[WC] La₆Al₂CO in Fm3̄m: mean density of states in a window of roughly ±0.4 eV centred on E_F = 0.634 states/eV per atom
[MS-PBEl] Cs₂SN₂ in R3̄m: electron band mass = 1.49 mₑ
[revTPSS] HfNi₂Si₂ in I4/mmm: theoretical band gap E_g = 0.00 eV
[DSH] Sc₄InAlN₆ in Amm2: theoretical band gap E_g = 1.94 eV
[LAK] kagome FeGe, (101̄0)-plane biaxial strain: +1.5%: theoretical band gap E_g = 0.00 eV; vs measured: unstrained FeGe (hexagonal kagome (CoSn type), P6/mmm): band gap 0 eV (metallic, no gap)
[HSE06@PBE] HgCd₃S₄ in P4̄m2: theoretical E_g^dir = 1.567 eV
[AM05] Hf₃Si₂ in P4/mbm, (110)-plane biaxial strain: -2%: mean density of states in a window of roughly ±0.2 eV centred on E_F = 0.659 states/eV per atom, strain energy per atom = 13.32 meV per atom, average in-plane stress (σ_xx + σ_yy)/2 (tensile > 0) = -6.257 GPa
[DFT-PBEsol] Al₂SnSe in I4̄2d: electron band mass = 0.08 mₑ